DFT results

According to DFT (r2SCAN), Fe4Co3Al (space group P4/mbm) has a largest atomic moment of 2.94 μB, a magnetisation of 1.91 T, a size of the spin polarisation at Fermi level of 28 % and a lead of parallel spins over the best other order of 185 meV per magnetic atom. According to DFT (r2SCAN), VMn3 (space group Immm) (remark: the magnetic order is undecided) has a largest atomic moment of 3.56 μB, a magnetisation of 0.00 T and a size of the spin polarisation at Fermi level of 0.00 %. At the DFT (r2SCAN) level, Mn3Ni4Ga (space group P4/mmm, No. 123) (remark: the magnetic order is undecided) shows a largest atomic moment of 3.80 μB, a magnetisation of 1.72 T, a size of the spin polarisation at Fermi level of 31 % and a lead of parallel spins over the best other order of 0.0 meV per magnetic atom. According to DFT (r2SCAN), BaFe2GeSe6 (space group P32, No. 145) has a largest atomic moment of 3.42 μB, a magnetisation of 0.00 T and a lead of parallel spins over the best other order of -415 meV per magnetic atom. At the r²SCAN+U level, TlFeO(CO3) (space group Pca21, No. 29) shows a largest atomic moment of 3.76 μB, a magnetisation of 0.00 T and a lead of parallel spins over the best other order of -227 meV per magnetic atom. According to r²SCAN+U, NiMoO4 (space group I41md, No. 109) has a largest atomic moment of 1.67 μB, a magnetisation of 0.36 T and a lead of parallel spins over the best other order of 1 meV per magnetic atom. Experiment gives NiMoO4 (C2/m) an ordered moment of 1.45 μB (for Ni, 1.5 K, neutron powder diffraction). According to r²SCAN+rVV10, CuPtMo2S6 (space group P3m1, No. 156) (remark: the magnetic order is undecided) has a largest atomic moment of 0.33 μB, a magnetisation of 0.04 T, a size of the spin polarisation at Fermi level of 7 % and a lead of parallel spins over the best other order of 0.0 meV per magnetic atom. At the DFT (r2SCAN) level, Sc2Ge (space group I4/mmm) shows a largest atomic moment of 0.21 μB, a magnetisation of 0.11 T, a size of the spin polarisation at Fermi level of 44 % and a lead of parallel spins over the best other order of 5.3 meV per magnetic atom.